{"formula": "InSe", "sg": "Pnnm", "xc": "HSE06 hybrid DFT", "calculated band-gap energy [eV]": 1.6, "lab value": "InSe (phase not stated): band gap = 1.3 eV (298 K, direct, bulk)"}
{"formula": "SiP", "sg": "I4mm", "case": "fixed GeP cell", "xc": "HISS", "calculated band-gap energy [eV]": 0.0, "lab value": "unstrained SiP (Cmc21): band gap = 1.71 eV"}
{"formula": "V4Ta", "sg": "R-3m", "xc": "HSE06 hybrid DFT", "calculated band-gap energy [eV]": 0.0}
{"formula": "Ba3SrGe2Se8", "sg": "Pm", "xc": "HSE06 hybrid DFT", "calculated band-gap energy [eV]": 2.5}